{"formula": "ordered Hf0.75Ti0.25SeTe", "case": "two-dimensional structure", "xc": "r2SCAN meta-GGA", "mean density of states in a window of roughly ±0.2 eV centred on EF [states/eV per atom]": 0.173}
{"formula": "cubic Cs1 F6 K1 Pd1", "sg": "F-43m", "xc": "PET-OMAD-S+D3(BJ) (machine-learned potential)", "remark": "without LO-TO splitting", "highest Γ-point phonon frequency [1/cm]": 585}
{"formula": "ordered W0.5Mo0.5O3", "case": "two-dimensional structure, uniaxial strain εyy = -1%, y in-plane and ⊥ shortest lattice vector", "xc": "HSE06@PBE", "calculated VBM–CBM gap [eV]": 2.62}
{"formula": "cubic Fe4 N1", "sg": "Pm-3m", "xc": "PET-OMat-S (machine-learned potential)", "longitudinal wave velocity of the polycrystalline aggregate [km s⁻¹]": 4.845, "transverse elastic wave velocity in the polycrystal [km s⁻¹]": 2.163, "ΘD (elastic) [K]": 328.5}
{"formula": "orthorhombic Co1 Ge1 Pt1 Si1", "sg": "Pmn21", "xc": "MACE-MPA-0 (machine-learned potential)", "cell volume per atom [Å^3/atom]": 14.2}
{"formula": "trigonal ordered AlTe0.25Se0.5S0.25", "sg": "P3m1", "case": "(0001) biaxial strain, ε = -0.75%", "xc": "CHGNet 0.3.0+D3(BJ) (machine-learned potential)", "cell volume per atom [Å^3/atom]": 23.4}
{"formula": "monoclinic Ag1 Cd2 Fe1 Te4", "sg": "Cm", "case": "(001) in-plane biaxial strain of +3%, no out-of-plane cell relaxation", "xc": "DFT (PBE)", "mean density of states in a window of roughly ±0.2 eV centred on EF [states/eV per atom]": 0.563, "degree of spin polarisation around EF [%]": -29.82, "maximum spin magnetic moment on a single atom [Bohr magnetons]": 3.319, "direction-averaged in-plane stress σip (positive for tension) [GPa]": 2.161}
{"formula": "hexagonal Al1 N1", "sg": "P63/mmc", "case": "P = 2 GPa", "experiment": "Al1 N1 (wurtzite, P63mc) at ambient pressure: band gap 6.0 eV (300 K)", "xc": "HSE06@PBE", "calculated VBM–CBM gap [eV]": 2.93}
{"formula": "rhombohedral F6 Li1 Sb1", "sg": "R-3", "xc": "optB88-vdW", "cell volume per atom [Å^3/atom]": 11.9}
{"formula": "trigonal ordered Mg0.5Zn0.5O", "sg": "P3m1", "experiment": "Mg0.5Zn0.5O (alloy, P63mc): band gap 4.5 eV (film)", "xc": "GW (G0W0@PBE)", "calculated minimum vertical band gap [eV]": 3.562}
{"formula": "orthorhombic Ru3 Si3 V1 Zr2", "sg": "Amm2", "xc": "SevenNet-0 (machine-learned potential)", "cell volume per atom [Å^3/atom]": 15.3}
{"formula": "orthorhombic Hf2 O6 Rb1 Sc1", "sg": "Amm2", "case": "P = 2.5 GPa", "xc": "PET-OMat-S (machine-learned potential)", "cell volume per atom [Å^3/atom]": 13.9}
{"formula": "trigonal Al1 Ga1 In1 Sb3", "sg": "P3m1", "case": "+1.5% [1-100] uniaxial strain", "xc": "DFT (PBEsol)", "energy difference ΔE with respect to the unstrained lattice [meV atom⁻¹]": 1.348, "σ (uniaxial, tension positive) [GPa]": 0.988}
{"formula": "L12 VPd3", "xc": "DFT-LDA", "magnetic moment [Bohr magnetons per atom]": 0.30}
{"formula": "B2 AlRu", "experiment": "volume 13.39 Å³/atom (diffraction)", "xc": "MACE-MPA-0 (machine-learned potential)", "cell volume per atom [Å^3/atom]": 13.6}
{"formula": "BaNbS3", "sg": "P63/mmc", "xc": "DFT (PBE)", "mean density of states in a window of roughly ±0.2 eV centred on EF [states/eV per atom]": 0.318}
{"formula": "cubic As1 Er1", "sg": "Fm-3m", "xc": "DFT (PBEsol)", "remark": "not the ground state", "mean density of states in a window of roughly ±0.2 eV centred on EF [states/eV per atom]": 3.762, "average electron speed at the Fermi level [10⁵ m/s]": 0.701, "degree of spin polarisation around EF [%]": -90.58, "maximum spin magnetic moment on a single atom [Bohr magnetons]": 2.633}
{"formula": "SrCd3F8", "sg": "Pm-3m", "case": "at 8 GPa", "xc": "DFT (PBEsol)", "static dielectric constant κ": 6.7}
{"formula": "Ti2MoPt", "sg": "Fm-3m", "xc": "DFT (PBEsol)", "mean density of states in a window of roughly ±0.2 eV centred on EF [states/eV per atom]": 0.368, "average electron speed at the Fermi level [10⁵ m/s]": 3.591, "polycrystalline shear modulus in the Voigt-Reuss-Hill approximation [GPa]": 96.22, "polycrystalline Young's modulus (Hill) [GPa]": 250.8, "single-crystal elastic constant C11 [GPa]": 378.9, "single-crystal elastic constant C12 [GPa]": 129.1}
{"formula": "AgAuS", "sg": "Cmcm", "xc": "DFT-LDA", "remark": "doubtful: the gap is so narrow that the bands may be inverted", "hole eff. mass (directional harmonic avg.) [m_e]": 0.420}
{"formula": "cubic Ge3 Nb1", "sg": "Pm-3n", "xc": "SCAN", "cell volume per atom [Å^3/atom]": 16.7}
{"formula": "antiperovskite La3InN", "sg": "Pm-3m", "case": "+2.4% biaxial strain in the (001) plane", "xc": "MS2", "mean density of states in a window of roughly ±0.2 eV centred on EF [states/eV per atom]": 0.490}
{"formula": "monoclinic ordered PbSe0.5Te0.5", "sg": "Pm", "xc": "r2SCAN meta-GGA", "unit cell dimension a [Å]": 7.787, "unit-cell parameter b [Å]": 4.494, "cell length c [Å]": 11.08, "ρ [g/cm^3]": 7.976, "mean nearest-neighbour (NN) spacing [Å]": 3.095, "conventional unit-cell parameter β [deg]": 90.04}
{"formula": "zinc-blende GaBi", "sg": "F-43m", "xc": "r2SCAN+rVV10", "cell volume per atom [Å^3/atom]": 31.8}